Calculated properties

crystal, space group, functional, result, experiment
Rb2UBr5, Pnma, r2SCAN+U, "number of electrons in occupied 4p states per Rb atom 6.0; rubidium 4p band centre (filled states only, valence band top at zero) -11.06 eV; number of electrons in occupied 6d states per U atom 1.7; number of electrons in occupied 5f states per U atom 3.2; uranium 5f band centre (filled states only, valence band top at zero) -0.16 eV; number of electrons in occupied 4p states per Br atom 5.5", -
YNiRhGe2, P4/nmm, DFT-r2SCAN, interband imaginary permittivity ε″ at 0.5 eV 64; interband imaginary permittivity ε″ at 0.75 eV 50; interband imaginary permittivity ε″ at 1 eV 31; interband imaginary permittivity ε″ at 1.25 eV 25; interband imaginary permittivity ε″ at 1.5 eV 22; interband imaginary permittivity ε″ at 2 eV 14, -
C12H6Li2O4, P21/c, r2SCAN+rVV10, volume 9 Å3/atom, "volume = 9.82 Å³/atom (298 K, diffraction)"
C10H22I2N10NiS2, P-1, r2SCAN+rVV10, E_VBM − E_VBM(opposite spin) 0.25 eV; E_CBM(opposite spin) − E_CBM 0.56 eV, -
Rh4AuZnGa2, P4/mmm, DFT-r2SCAN, Bader partial charge averaged over Rh sites -0.38 e; Bader partial charge averaged over Au sites -0.32 e; Bader partial charge averaged over Zn sites 0.52 e; Bader partial charge averaged over Ga sites 0.66 e, -
TlCeP2S6, P21/c, DFT-r2SCAN, EFG V_zz (Tl) 4.90 ×10²¹ V/m²; Tl-site field-gradient asymmetry parameter 0.24, -
K5OCl, C2/c, r2SCAN+rVV10, absolute value of eQV_zz/h at the chlorine nucleus 2.06 MHz; highest ν_NQR(Cl) 1.09 MHz, -
Cs2PdI3Br, Amm2, r2SCAN+rVV10 shifted to the HSE06 gap, computed offset of the absorption onset above the band gap 0.82 eV; direct optical absorption onset E_onset at 10 μm⁻¹ 2.98 eV; α at 589 nm (direct transitions only) 0.00 per μm; ideal PCE at 0.5 μm absorber thickness (direct transitions only) 5.5 %, -
Ba2Cu3AlGe4, P-4m2, DFT-r2SCAN, absorption cross section per unit volume of a small sphere in water from 400 to 700 nm 15 μm²/μm³; absorption cross section per unit volume of a small sphere in water from 700 to 1350 nm 8.8 μm²/μm³, -
CrFeGaC, P-3m1, DFT-r2SCAN, electronic DOS at the Fermi energy 0.14 per eV per atom, -
Nb2PtSe4S2, C2/m, r2SCAN+rVV10, number of electrons in occupied 5d states per Pt atom 8.6; mean energy of the filled platinum 5d states measured from the Fermi level -3.51 eV; number of electrons in occupied 4d states per Nb atom 4.0; number of electrons in occupied 4p states per Se atom 4.3; mean energy of the filled selenium 4p states measured from the Fermi level -3.20 eV; number of electrons in occupied 3p states per S atom 4.4, -
Ba2MgAu4Ga3, P-4m2, DFT-r2SCAN, width of the energy range where the principal components of Re ε differ in sign 0.00 eV; average interband ε₂ between 800 and 2500 nm 32, -
RbMg2Zn2P3, R-3m, DFT-r2SCAN, nearest-neighbour Zn–P distance 2.32 angstrom; nearest-neighbour Mg–P distance 2.51 angstrom; nearest-neighbour Rb–P distance 3.47 angstrom, -
Ba6RhAu3, P21/c, DFT-r2SCAN, nearest-neighbour Ba–Rh distance 2.99 angstrom; nearest-neighbour Ba–Au distance 3.21 angstrom, -
Mg2ScHf3N6, C2/m, DFT-r2SCAN, mean Mg Bader volume 4.8 Å3; mean Sc Bader volume 8.8 Å3; mean Hf Bader volume 10.4 Å3; mean N Bader volume 14.2 Å3, -
Rb4EuBr6, R-3c, r2SCAN+rVV10, electron effective mass for density of states calculations 0.25 m_0; electron effective density of states (Nc) at 300 K 3e+18 cm^-3; separation between the lowest conduction band and the next one of the same spin 0.78 eV; opposite-spin CB edge relative to the overall CB minimum 0.06 eV; density of states effective mass of holes 41 m_0; 300 K effective density of valence-band states N_V 6.7e+21 cm^-3, -